Simulation summary

Within PBEsol, cubic Mg2Ge is found to have a bulk modulus K of 53 GPa. Experiment gives Mg2Ge (Fm-3m) a bulk modulus of 54.6 GPa (Voigt average from measured stiffnesses).
Within PET-OMat-S (machine-learned potential), Li2CAs2 (I4/mmm) (remark: doubtful: the cell is unstable against strain in DFT) is found to have a bulk modulus K of 19 GPa.
NbVMo (I4mm) was studied in SevenNet-l3i5 (machine-learned potential), where its bulk modulus K equals 186 GPa. Measurements on NbVMo (alloy, Im-3m) find a bulk modulus of 223.1 GPa (from elastic constants measured by in-situ neutron diffraction).
Within PBEsol, CdZn3S4 (Cm) is found to have a bulk modulus K of 72 GPa.
Within PBEsol, Cr3W (Fm-3m) is found to have a bulk modulus K of 288 GPa.
Within PBEsol, ZnTe (F-43m) (+3% uniaxial strain along [111]) is found to have a bulk modulus K of 47 GPa. When unstrained ZnTe (zincblende, F-43m) is measured, the bulk modulus is 52.8 GPa (low-temperature limit).
InAl3P4 (P-4m2) was studied in PBEsol, where its bulk modulus K equals 82 GPa.
CuAuSn (I4/mmm) was studied in PET-OMAD-S (machine-learned potential), where its bulk modulus K equals 102 GPa.
Within PBEsol, AlGaN2 (R-3m) is found to have a bulk modulus K of 248 GPa.
Within PBEsol, TaHf2C3 (P-3m1) is found to have a bulk modulus K of 281 GPa.
Within PET-OMAD-S (machine-learned potential), AgPt (P-3m1) is found to have a bulk modulus K of 182 GPa.
Within PBEsol, Heusler HfPd2Al (Fm-3m) is found to have a bulk modulus K of 174 GPa.
Within PBEsol, L12 ZrAl3 (Pm-3m) is found to have a bulk modulus K of 109 GPa.
Within PBE, zinc-blende AlAs (F-43m) is found to have a bulk modulus K of 67 GPa. When AlAs (F-43m) is measured, the bulk modulus is 77 GPa (zincblende).
Within PBEsol, wurtzite ZnO (P63mc) is found to have a bulk modulus K of 147 GPa. When it is measured, the bulk modulus is 143.6 GPa (ultrasonics).
Nb2TaCN2 (P3m1) was studied in PBEsol, where its bulk modulus K equals 327 GPa.
Within SevenNet-l3i5 (machine-learned potential), Hf2ZrC2N (P-3m1) is found to have a bulk modulus K of 235 GPa.
zircon-type LuPO4 (I41/amd) was studied in PBEsol, where its bulk modulus K equals 157 GPa. As measured, it has a bulk modulus of 169.3 GPa (Hill average of elastic constants measured by Brillouin scattering).
Within PET-OMAD-S (machine-learned potential), Sc4AsP3 (Pm-3m) is found to have a bulk modulus K of 84 GPa.
TaSiC2 (R3m) was studied in PET-OMAD-S (machine-learned potential), where its bulk modulus K equals 205 GPa.
HfNbCN (I41md) was studied in PET-OMat-S (machine-learned potential), where its bulk modulus K equals 257 GPa.
Within PET-OMAD-S (machine-learned potential), GaB2P3 (P3m1) is found to have a bulk modulus K of 123 GPa.
Within PBEsol, AlBP2 (R3m) is found to have a bulk modulus K of 108 GPa.
Within PBEsol, A15 V3Si (Pm-3n) is found to have a bulk modulus K of 209 GPa. When it is measured, the bulk modulus is 171 GPa (300 K).
Within PET-OMat-S+D3(BJ) (machine-learned potential), Mg2PI (R-3m) is found to have a bulk modulus K of 48 GPa.
Within PET-OMat-S (machine-learned potential), ZrWC (P3m1) is found to have a bulk modulus K of 202 GPa.
K4SeS (P4/mmm) was studied in PBEsol, where its bulk modulus K equals 19 GPa.
rock-salt BaSe (Fm-3m) was studied in LDA, where its bulk modulus K equals 44 GPa. As measured, it has a bulk modulus of 43 GPa (high-pressure x-ray diffraction).
ZrGeC2 (P3m1) was studied in PBEsol, where its bulk modulus K equals 151 GPa.
ZB GaAs (-1% biaxial strain in the (001) plane) was studied in PBEsol, where its bulk modulus K equals 74 GPa. Measurements on unstrained GaAs (zincblende, F-43m) find a bulk modulus of 75.5 GPa (300 K).
Within PBEsol, half-Heusler LuPtSb (F-43m) is found to have a bulk modulus K of 116 GPa.
SrPd2P2 (I4/mmm) was studied in PET-OMAD-S (machine-learned potential), where its bulk modulus K equals 113 GPa.